Crystal, Space group, System, Theory, Formation energy [eV per atom], expt.
dititanium nitride, "P6₃mc, #186", -, r2SCAN meta-GGA, -1.4, Ti2N (P42/mnm): formation enthalpy = -397.4 kJ/mol (handbook value quoted as experimental)
Ca3La2W2O12, R-3, -, DFT (PBE), -2.9, -
LiNd, Pm-3m, -, r2SCAN meta-GGA, 0.1, -
LiCrTcO₄, "C222₁, #20", -, r2SCAN+U, -2.1, -
Li₃BAs₂Se₈, "P4̄, #81", -, r2SCAN meta-GGA, -0.5, -
Li3Tl3Br10, P-1, -, r2SCAN+rVV10, -1.0, -
Cd4MnTe5, I-4, -, r2SCAN+rVV10, -0.5, -
CaCu₄In, "F4̄3m, #216", -, r2SCAN meta-GGA, -0.2, -
LaPt₃B, "P4mm, #99", -, r2SCAN meta-GGA, -1.0, -
silver(II) fluoride, "C2/m, #12", no spin, r2SCAN meta-GGA, -1.3, AgF2 (Pbca): formation enthalpy = -354 kJ/mol (298.15 K)
NaCu₃S₂, "P2₁/m, #11", -, r2SCAN meta-GGA, -0.5, -
RbPbCl3, Pnma, -, r2SCAN+rVV10, -1.8, -